formula & space group & case & method & result & experiment \\
\hline
Bi6Te5Se & P3m1 & - & PBE+D3(BJ) & unit-cell parameter a 4.392 Å; c-axis lattice parameter 23.61 Å; density 8.297 g/cc; mean nearest-neighbour (NN) spacing 3.084 Å; average nearest-neighbor distance around Bi (CN = 3) 3.067 Å & - \\
ordered Sn0.3Ge0.3Si0.4 & #160 & P substitutional on Si (site 1 of 4), with 25% phosphorus & DFT-PBEsol & unit-cell parameter a 4.168 Å; c-axis lattice parameter 49.71 Å; average distance from the dopant site to its 4 nearest neighbors 2.492 Å; relative change in volume per atom 0.035 % & - \\
ordered Hf0.5Zr0.5N & #6 & C substitutional on N (site 2 of 6), with 16.7% carbon & DFT-r2SCAN & unit-cell parameter a 5.613 Å; unit-cell parameter b 3.234 Å; c-axis lattice parameter 7.923 Å; average distance from the dopant site to its 6 nearest neighbors 2.276 Å; relative change in volume per atom 1.276 % & - \\
Hf3ZrSe5Te3 & #6 & P substitutional on Se (site 2 of 5), site fraction 1/10 & PBE+D3(BJ) & unit-cell parameter a 6.534 Å; unit-cell parameter b 3.775 Å; c-axis lattice parameter 12.52 Å; average distance from the dopant site to its 3 nearest neighbors 2.549 Å; relative change in volume per atom -1.220 % & - \\
LaAlO3 & #74 & Zn substitutional on Al, site fraction 1/8 & DFT-PBEsol & unit-cell parameter a 5.360 Å; unit-cell parameter b 7.574 Å; c-axis lattice parameter 5.404 Å; average distance from the dopant site to its 6 nearest neighbors 2.001 Å; relative change in volume per atom 1.612 % & - \\
NiBrI & #160 & - & rev-vdW-DF2 & unit-cell parameter a 3.797 Å; c-axis lattice parameter 18.35 Å & - \\
WSTe & #160 & - & r²SCAN+D3(BJ) & unit-cell parameter a 3.347 Å; c-axis lattice parameter 19.83 Å; density 8.894 g/cc; mean nearest-neighbour (NN) spacing 2.522 Å; average layer spacing d_avg 6.611 Å & - \\
LaYNb2O8 & #5 & - & DFT-PBEsol & unit-cell parameter a 7.117 Å; unit-cell parameter b 11.15 Å; c-axis lattice parameter 5.104 Å; density 5.869 g/cc; mean nearest-neighbour (NN) spacing 1.954 Å; lattice parameter β (conventional cell) 130.8 degrees & - \\
ordered Ge1.5Si1.5N4 & #166 & Al substitutional on Si (4-fold site), site fraction 1/6 & DFT-PBE & unit-cell parameter a 5.719 Å; c-axis lattice parameter 14.07 Å; average distance from the dopant site to its 4 nearest neighbors 1.891 Å; relative change in volume per atom 1.759 % & - \\
ordered InSe0.75S0.25 & #156 & - & PBE+D3(BJ) & unit-cell parameter a 3.987 Å; c-axis lattice parameter 16.41 Å & - \\
SrCuP & P63/mmc & Cd substituting for Cu, 25% Cd & DFT-r2SCAN & unit-cell parameter a 4.176 Å; c-axis lattice parameter 8.737 Å; average distance from the dopant site to its 3 nearest neighbors 2.411 Å; relative change in volume per atom 6.090 % & - \\
MnP-type PtSi & - & - & DFT-PBEsol & unit-cell parameter a 5.573 Å; unit-cell parameter b 3.609 Å; c-axis lattice parameter 5.923 Å; density 12.44 g/cc; mean nearest-neighbour (NN) spacing 2.420 Å; min. internuclear distance 2.420 Å & a = 5.93 Å (oP8, on the paper's own axes), density 12.47 g/cm³ (orthorhombic) \\
ordered SnS1.5Se0.5 & #1 & Al substitutional on Sn (site 3 of 4), site fraction 1/8 & PBE+D3(BJ) & unit-cell parameter a 3.699 Å; unit-cell parameter b 6.397 Å; c-axis lattice parameter 11.83 Å; average distance from the dopant site to its 6 nearest neighbors 2.471 Å; relative change in volume per atom -4.326 % & - \\
MgAuGa & #189 & In substitutional on Au (next to 6 Ga and 3 Mg), with 11.1% indium & DFT-PBEsol & unit-cell parameter a 7.442 Å; c-axis lattice parameter 3.326 Å; average distance from the dopant site to its 9 nearest neighbors 2.835 Å; relative change in volume per atom 1.832 % & - \\
ordered Si0.5Ge0.5 & #36 & Ga substitutional on Si, doped with 25% gallium and biaxially strained by +2.4% in the (10-10) plane & DFT-PBEsol & unit-cell parameter a 4.007 Å; unit-cell parameter b 6.731 Å; c-axis lattice parameter 6.618 Å; average distance from the dopant site to its 4 nearest neighbors 2.473 Å; relative change in volume per atom 0.347 % & - \\
Rb2PtS2 & #71 & - & DFT-PBE & unit-cell parameter a 3.686 Å; unit-cell parameter b 7.372 Å; c-axis lattice parameter 10.02 Å & a = 3.64, b = 7.33, c = 9.87 Å (diffraction, on the paper's own axes) \\
ordered W0.5Mo0.5Si2 & #3 & - & DFT-r2SCAN & unit-cell parameter a 4.583 Å; unit-cell parameter b 7.940 Å; c-axis lattice parameter 6.597 Å & - \\
ordered W0.5Mo0.5S2 & #164 & Bi substitutional on Mo, site fraction 1/8 & PBE+D3(BJ) & unit-cell parameter a 3.197 Å; c-axis lattice parameter 24.08 Å; average distance from the dopant site to its 6 nearest neighbors 2.610 Å; relative change in volume per atom 2.295 % & - \\
AgCuAl & #44 & - & DFT-r2SCAN & unit-cell parameter a 3.033 Å; unit-cell parameter b 3.216 Å; c-axis lattice parameter 8.807 Å & - \\
In3GaO6 & R3 & - & DFT-PBE & unit-cell parameter a 5.449 Å; c-axis lattice parameter 14.43 Å & - \\
Cd3S2Se & P-3m1 & N substituting for S, 1 in 8 & DFT-r2SCAN & unit-cell parameter a 3.858 Å; c-axis lattice parameter 9.598 Å; average distance from the dopant site to its 6 nearest neighbors 2.415 Å; relative change in volume per atom -2.540 % & - \\
LiCo2S2O2 & #8 & P substitutional on O (site 2 of 3), with 25% phosphorus & DFT-PBEsol & unit-cell parameter a 11.24 Å; unit-cell parameter b 6.090 Å; c-axis lattice parameter 6.315 Å; average distance from the dopant site to its 4 nearest neighbors 2.241 Å; relative change in volume per atom 8.245 % & - \\
TaWMoN3 & P3m1 & - & DFT-PBE & unit-cell parameter a 2.906 Å; c-axis lattice parameter 8.633 Å & - \\
CdZn2S2Se & #156 & - & DFT-PBEsol & unit-cell parameter a 3.958 Å; c-axis lattice parameter 9.768 Å & - \\